| Crystal | Symmetry | System | Method | Remark | Result | expt. |
|---|---|---|---|---|---|---|
| orthorhombic Cl5 H6 Se1 Sn2 Ta1 | Cmc2₁ | - | r2SCAN+D3(BJ) | - | E_f -0.6 eV/atom | - |
| InGa3PSb3 | P3m1 | - | SevenNet-0 (machine-learned potential) | - | E_f -0.1 eV/atom | - |
| hexagonal Al1 C2 W2 Zr1 | P6₃/mmc | - | HSE06 | - | calculated band gap Eg 0.0 eV | - |
| tetragonal Ca2 O6 Sc1 V1 | P4/mmm | - | r²SCAN | - | volume per atom 12 A^3/atom | - |
| cubic YB₆ (yttrium hexaboride) | Pm3̄m | +3% uniaxial strain along [111] | PBEsol | - | volume per atom 10 A^3/atom | - |
| tetragonal Au3 Na1 Te4 Zr1 | P4̄2m | -2.4% biaxial strain in the (100) plane | r²SCAN | doubtful | me* 0.57 m0 | - |
| Ag2O3 | Fdd2 | +2% biaxial strain in the (100) plane | WC | - | calculated band gap Eg 0.4 eV | - |
| TiMoCo6 | P-6m2 | -3% biaxial strain in the (0001) plane | SCAN | - | near-Fermi-level density of states (DOS, window half-width ≈ 0.2 eV) 0.707 states/eV per atom | - |
| monoclinic C₈H₆N₂S₆ | P2₁/c | at 1.5 GPa | HSE06+D3(BJ) | - | calculated lowest direct band-gap energy E_dir 1.156 eV; reciprocal of the direction-averaged inverse hole effective mass 0.881 m0 | - |
| rhombohedral Pd3 Pt1 Y2 | R3̄m | - | MACE-MPA-0 (machine-learned potential) | - | G_VRH 47.72 GPa; Hill-averaged Young's modulus 127.2 GPa; elastic constant C11 192.5 GPa; elastic constant C12 97.77 GPa; elastic constant C13 87.15 GPa; elastic constant C33 216.8 GPa | - |
| Gd2AgZn | P4/mmm | -2% biaxial strain in the (001) plane | MS-B86bl | - | near-Fermi-level density of states (DOS, window half-width ≈ 0.2 eV) 0.753 states/eV per atom; avg. Fermi velocity vF 3.441 10⁵ m/s; spin polarization P close to the Fermi level 19.34 %; maximum site-projected spin moment 7.030 μB | - |
| hexagonal Pt3 V1 | P6₃/mmc | - | r²SCAN | - | E_f -0.5 eV/atom | Pt3 V1 (I4/mmm): formation enthalpy = -110 kJ/mol, or -0.284 eV/atom (direct synthesis calorimetry at 1473 K) |
| KInAs | C2/m | - | PBEsol | doubtful | average ε∞ 10.17; directionally averaged long-wavelength refractive index 3.188 | - |
| monoclinic Ag1 Cu1 O4 Sc2 | C2/m | at 1.5 GPa | PBEsol | - | reciprocal of the direction-averaged inverse hole effective mass 1.265 m0 | - |
| Hg4STe3 | P3m1 | - | PET-OMat-S (machine-learned potential) | - | lowest ω_opt(Γ) (< 0 if imaginary) 17.58 1/cm | - |
| tetragonal Bi2 Sn1 Zn1 | I4̄2d | - | LDA | - | calculated band gap Eg 0.0 eV | - |
| tetragonal Ag4 Al3 | I4mm | +1.2% biaxial strain in the (001) plane | EAM (force field) | - | elastic strain energy 1.273 meV/atom; avg. in-plane stress (+ = tension) 0.968 GPa | - |
| tetragonal Fe1 Ni1 Zr4 | I422 | - | mBEEF | - | volume per atom 18 A^3/atom | - |
| B2 PdIn | - | -1.5% biaxial strain in the (111) plane | GW (G0W0 from PBE) | - | near-Fermi-level density of states (DOS, window half-width ≈ 0.2 eV) 0.344 states/eV per atom; avg. Fermi velocity vF 10.51 10⁵ m/s | - |
| rhombohedral Ba1 Ir1 La2 | R3̄m | +0.5% biaxial strain in the (0001) plane | AM05 | - | near-Fermi-level density of states (DOS, window half-width ≈ 0.2 eV) 0.903 states/eV per atom | - |
| Ti4CuAl | P4/mmm | +1.5% biaxial strain in the (110) plane, other dimensions held | PBEsol | - | near-Fermi-level density of states (DOS, window half-width ≈ 0.2 eV) 0.962 states/eV per atom; elastic strain energy 5.368 meV/atom; avg. in-plane stress (+ = tension) 3.747 GPa | - |
| tetragonal Co5 Mg1 Zr4 | P4/mmm | - | PBEsol | - | spin polarization P close to the Fermi level -2.20 %; MAE per atom (> 0 for easy axis) -0.003 meV/atom; MAE density (easy axis if positive) -0.035 MJ/m³; orbital magnetic moment of the most magnetic element 0.024 μB | - |
| hexagonal H1 La1 S1 | P6̄m2 | - | r²SCAN | - | elastic constant C13 32.18 GPa; elastic constant C33 169.7 GPa; elastic constant C44 43.57 GPa; Voigt-Reuss-Hill Poisson ratio ν_VRH 0.234; polycrystalline longitudinal sound velocity 5.444 km s⁻¹; speed of sound (shear waves, polycrystal) 3.207 km s⁻¹ | - |
| orthorhombic Cr1 Fe1 Ir2 | Pmmm | +2% biaxial strain in the (001) plane | PBEsol | doubtful | magnetic moment 0.5 Bohr magnetons per atom | - |